Calculated properties

GeSb2Te4 in R3m by rev-vdW-DF2 → total energy with respect to the R-3m structure -105.6 meV atom⁻¹
silicon diselenide in No. 180 by SevenNet-l3i5 (machine-learned potential) → E_form -0.2 eV per atom [experiment: SiSe2 (Ibam): formation enthalpy -180 kJ/mol (298 K, thermochemical tables)]
calcium chloride in No. 225 by HSE06@PBE → calculated minimum direct band gap 6.413 eV [experiment: CaCl2 (Pnnm): band gap 10.5 eV (single crystal, XPS and quantum yield)]
AlIn3N4 in No. 6 by rev-vdW-DF2 → calculated minimum direct band gap 0.372 eV
AlN5Sc4 in No. 166 by DFT (PBEsol) → a-axis lattice constant 3.113 Å, length of lattice vector c 37.96 Å, calculated density 4.329 g cm⁻³, avg. NN distance rNN 2.188 Å, minimum first-shell coordination distance d_min of N 2.119 Å, longest N–X distance (X = first-shell neighbor) 2.220 Å
ZrSi2GeO8 in P-1 by r2SCAN meta-GGA → E_form -2.7 eV per atom
CoCuNiPt in No. 47, (100) plane strained biaxially by +0.75% by DFT-LDA → net magnetic moment μ 0.6 μB/atom
CsCl-type AgLa, (001) plane strained biaxially by -1% by PET-MAD-S 1.6 (machine-learned potential) (remark: without LO-TO splitting) → top zone-centre optical mode 92 1/cm
Bi2CuMgSr in No. 156 by RPBE → electronic DOS in a window of about ±0.2 eV centered on the Fermi energy 0.485 states/eV per atom
GeMg2O4Zn in No. 99, in the Mg2CdZnO4 lattice by DFT (PBE) → avg. NN distance rNN 2.057 Å, mean bond length between the Ge site and its 6 nearest neighbours 2.303 Å
NiPd in No. 166 by DFT-LDA → calculated density 11.09 g cm⁻³, avg. NN distance rNN 2.563 Å, a-axis lattice constant 2.630 Å, length of lattice vector c 12.39 Å, mean bond length between the Pd site and its 12 nearest neighbours 2.596 Å
N5Nb8 in No. 65 by PET-OMat-S (machine-learned potential) → E_form -0.9 eV per atom
Bi2In2Ni3 in No. 12, +2.4% (010) biaxial strain, out-of-plane dimension fixed by DFT (PBE) → calculated bandgap 0.0 eV
zinc-blende aluminum antimonide, -3.6% (001) biaxial strain, out-of-plane dimension fixed by DFT (PBE) → lowest zone-center optical phonon frequency (negative if imaginary) 328.8 1/cm
AlGaN2 in No. 156 by GW (G0W0 from PBE) → calculated bandgap 4.1 eV
BiGaIn2O6 in No. 146 by DFT (PBE) → a-axis lattice constant 5.574 Å, length of lattice vector c 14.60 Å, calculated density 7.663 g cm⁻³, avg. NN distance rNN 2.104 Å
BiIn2Ni6Sb in No. 25, (100) plane strained biaxially by +0.5% by DFT (PBEsol) → electronic DOS in a window of about ±0.2 eV centered on the Fermi energy 0.586 states/eV per atom, strain energy per atom 0.485 meV atom⁻¹, average in-plane stress (tensile positive) 0.930 GPa
PdPt3Si2 in No. 38, (010) plane strained biaxially by -2% by DFT (PBEsol) → electronic DOS in a window of about ±0.4 eV centered on the Fermi energy 0.181 states/eV per atom, strain energy per atom 7.390 meV atom⁻¹, average in-plane stress (tensile positive) -4.340 GPa
InAlO3 in R32 by SevenNet-l3i5 (machine-learned potential) → bulk modulus B 189 GPa
CO8Si2Sn in No. 5 by DFT (PBE) → electron effective mass 0.67 m₀
oldhamite (calcium sulfide) by DFT (PBE) → E_form -2.2 eV per atom [experiment: formation enthalpy -478.3 kJ/mol (B1, 298 K)]
lanthanum lutetium oxide in No. 156 by r2SCAN meta-GGA (remark: doubtful: it includes the strain energy of another functional's geometry) → E_form -3.7 eV per atom
LiO8 in No. 12, (001) plane strained biaxially by +2% by DFT-LDA → electronic DOS in a window of about ±0.2 eV centered on the Fermi energy 0.395 states/eV per atom
Al3As4B in No. 215 by DFT (PBEsol) → calculated minimum direct band gap 1.051 eV